Calculated properties

| Compound | Symmetry | Case | Functional | Remark | Result | experimental value |
|---|---|---|---|---|---|---|
| orthorhombic Li4RbCsF6 | Cmmm | - | DFT-r2SCAN | - | crystallographic density D_x 3.889 g/cm³; average nearest-neighbor distance ⟨d_NN⟩ 2.097 angstrom; a-axis lattice constant 5.568 angstrom; b 9.918 angstrom; lattice parameter c 5.569 angstrom; first-shell ⟨d⟩ at the F site 2.022 angstrom | - |
| trigonal ScYRb2S4 | P-3m1 | - | DFT-r2SCAN | - | crystallographic density D_x 3.474 g/cm³; average nearest-neighbor distance ⟨d_NN⟩ 2.849 angstrom; a-axis lattice constant 3.959 angstrom; lattice parameter c 15.25 angstrom; average nearest-neighbor distance at the 6-coordinate Rb site 3.297 angstrom | - |
| Pb4ZnS5 | I-4m2 | - | DFT-r2SCAN | - | crystallographic density D_x 5.557 g/cm³; average nearest-neighbor distance ⟨d_NN⟩ 2.712 angstrom; a-axis lattice constant 4.294 angstrom; lattice parameter c 34.18 angstrom; average nearest-neighbor distance at the 4-coordinate Pb site 2.839 angstrom | - |
| monoclinic TiZrS4 | P2/m | - | rVV10 | - | crystallographic density D_x 3.470 g/cm³; average nearest-neighbor distance ⟨d_NN⟩ 2.485 angstrom; a-axis lattice constant 5.767 angstrom; b 3.579 angstrom; lattice parameter c 6.200 angstrom; cell angle beta (conventional cell) 90.12 degrees | - |
| monoclinic Au3Rh2IrFe6 | C2/m | - | DFT-r2SCAN | - | crystallographic density D_x 12.98 g/cm³; average nearest-neighbor distance ⟨d_NN⟩ 2.636 angstrom; a-axis lattice constant 9.193 angstrom; b 5.533 angstrom; lattice parameter c 6.666 angstrom; cell angle beta (conventional cell) 92.96 degrees | - |
| post-aragonite SrCO3 | - | - | DFT-HSE06 | - | crystallographic density D_x 4.124 g/cm³; average nearest-neighbor distance ⟨d_NN⟩ 1.550 angstrom; a-axis lattice constant 5.128 angstrom; b 5.203 angstrom; lattice parameter c 4.456 angstrom; d_min(Sr–any atom) 2.614 angstrom | SrCO3 (strontianite, Pnma): density = 3.7 g/cm³ |
| Cs2Li4Br3Cl3 | I222 | - | DFT-HSE06 | - | crystallographic density D_x 3.161 g/cm³; average nearest-neighbor distance ⟨d_NN⟩ 2.646 angstrom; a-axis lattice constant 5.864 angstrom; b 5.908 angstrom; lattice parameter c 19.40 angstrom; average nearest-neighbor distance around Br (CN = 2) 2.588 angstrom | - |
| cubic ZrMnF6 | - | -0.5% (001) biaxial strain | DFT-HSE06 | - | crystallographic density D_x 3.098 g/cm³; average nearest-neighbor distance ⟨d_NN⟩ 2.018 angstrom; smallest first-neighbour distance of fluorine 2.005 angstrom; maximum first-shell F–neighbour separation r_max 2.126 angstrom; (001) out-of-plane strain 0.174 % | unstrained ZrMnF6 (cubic, ordered ReO3 type, Fm-3m): density = 3.177 g/cm³ (X-ray density) |
| BaZnOPo | P63mc | - | DFT-r2SCAN | - | crystallographic density D_x 6.530 g/cm³; average nearest-neighbor distance ⟨d_NN⟩ 2.293 angstrom; a-axis lattice constant 4.387 angstrom; lattice parameter c 13.05 angstrom; first-shell ⟨d⟩ at the Zn site 1.891 angstrom | - |
| trigonal Hg3Cd4MgSe8 | P3m1 | - | DFT-r2SCAN | - | crystallographic density D_x 6.151 g/cm³; average nearest-neighbor distance ⟨d_NN⟩ 2.648 angstrom; a-axis lattice constant 4.339 angstrom; lattice parameter c 28.27 angstrom; average nearest-neighbor distance at the 4-coordinate Se site 2.655 angstrom | - |
| Hf2Mn2Al3 | P6/mmm | - | DFT-r2SCAN | not the ground state | crystallographic density D_x 7.599 g/cm³; average nearest-neighbor distance ⟨d_NN⟩ 2.671 angstrom; a-axis lattice constant 5.151 angstrom; lattice parameter c 5.210 angstrom; mean nearest-neighbour distance of Mn 2.512 angstrom | - |
| rhombohedral TiLuN2 | R-3m | - | DFT-r2SCAN | - | crystallographic density D_x 9.335 g/cm³; average nearest-neighbor distance ⟨d_NN⟩ 2.202 angstrom; a-axis lattice constant 3.152 angstrom; lattice parameter c 15.56 angstrom; average nearest-neighbor distance at the 6-coordinate Lu site 2.306 angstrom | - |
| trigonal V2ZrS3Se3 | P3m1 | - | r²SCAN+D3(BJ) | - | crystallographic density D_x 4.694 g/cm³; average nearest-neighbor distance ⟨d_NN⟩ 2.489 angstrom; a-axis lattice constant 3.486 angstrom; lattice parameter c 17.69 angstrom; average nearest-neighbor distance at the 6-coordinate V site 2.485 angstrom | - |
| trigonal Cd2ZnSe3 | P3m1 | - | DFT-r2SCAN | - | crystallographic density D_x 5.455 g/cm³; average nearest-neighbor distance ⟨d_NN⟩ 2.552 angstrom; a-axis lattice constant 4.216 angstrom; lattice parameter c 20.85 angstrom; average nearest-neighbor distance at the 4-coordinate Zn site 2.514 angstrom | - |
| delafossite CuInO2 | R-3m | - | DFT-r2SCAN | - | crystallographic density D_x 6.388 g/cm³; average nearest-neighbor distance ⟨d_NN⟩ 1.917 angstrom; a-axis lattice constant 3.307 angstrom; lattice parameter c 17.32 angstrom; average nearest-neighbor distance at the 6-coordinate In site 2.183 angstrom | a = 3.29, c = 17.39 Å (3-layer polytype, powder) |
| tetragonal NaRb2TeH | P4/mmm | - | DFT-HSE06 | - | crystallographic density D_x 3.380 g/cm³; average nearest-neighbor distance ⟨d_NN⟩ 2.889 angstrom; a-axis lattice constant 5.582 angstrom; lattice parameter c 5.086 angstrom; average nearest-neighbor distance at the 2-coordinate Na site 2.543 angstrom | - |
| monoclinic Zn2AcPAs3N | Cm | - | DFT-r2SCAN | - | crystallographic density D_x 6.169 g/cm³; average nearest-neighbor distance ⟨d_NN⟩ 2.124 angstrom; a-axis lattice constant 8.739 angstrom; b 8.887 angstrom; lattice parameter c 5.853 angstrom; cell angle beta (conventional cell) 132.0 degrees | - |
| orthorhombic GaIr3 | Cmmm | - | DFT-r2SCAN | - | crystallographic density D_x 18.94 g/cm³; average nearest-neighbor distance ⟨d_NN⟩ 2.697 angstrom; a-axis lattice constant 5.527 angstrom; b 7.460 angstrom; lattice parameter c 2.749 angstrom; average nearest-neighbor distance at the 12-coordinate Ga site 2.717 angstrom | - |
| ScWB2 | Amm2 | - | DFT-r2SCAN | - | crystallographic density D_x 9.167 g/cm³; average nearest-neighbor distance ⟨d_NN⟩ 2.099 angstrom; a-axis lattice constant 3.095 angstrom; b 3.260 angstrom; lattice parameter c 8.991 angstrom; average nearest-neighbor distance at the 6-coordinate W site 2.337 angstrom | - |
| tetragonal CrWZr4 | P4/mmm | - | DFT-r2SCAN | - | crystallographic density D_x 8.175 g/cm³; average nearest-neighbor distance ⟨d_NN⟩ 2.896 angstrom; a-axis lattice constant 3.395 angstrom; lattice parameter c 10.58 angstrom; average nearest-neighbor distance at the 14-coordinate Zr site 3.194 angstrom | - |
| orthorhombic VSe2 | Pbca | - | DFT-r2SCAN | - | crystallographic density D_x 5.956 g/cm³; average nearest-neighbor distance ⟨d_NN⟩ 2.539 angstrom; a-axis lattice constant 6.007 angstrom; b 12.12 angstrom; lattice parameter c 6.400 angstrom; average nearest-neighbor distance at the 7-coordinate V site 2.602 angstrom | - |
| monoclinic W2MoN3 | Cm | - | DFT-r2SCAN | - | crystallographic density D_x 13.77 g/cm³; average nearest-neighbor distance ⟨d_NN⟩ 2.155 angstrom; a-axis lattice constant 7.567 angstrom; b 2.858 angstrom; lattice parameter c 5.735 angstrom; cell angle beta (conventional cell) 100.5 degrees | - |
| monoclinic BiSc3SbTe | C2/c | - | DFT-r2SCAN | - | crystallographic density D_x 6.309 g/cm³; average nearest-neighbor distance ⟨d_NN⟩ 2.932 angstrom; a-axis lattice constant 7.260 angstrom; b 12.57 angstrom; lattice parameter c 7.254 angstrom; cell angle beta (conventional cell) 109.4 degrees | - |
| rhombohedral B5P3AsSb | R3m | - | DFT-r2SCAN | - | crystallographic density D_x 4.285 g/cm³; average nearest-neighbor distance ⟨d_NN⟩ 2.000 angstrom; a-axis lattice constant 3.350 angstrom; lattice parameter c 41.10 angstrom; average nearest-neighbor distance at the 4-coordinate B site 2.054 angstrom | - |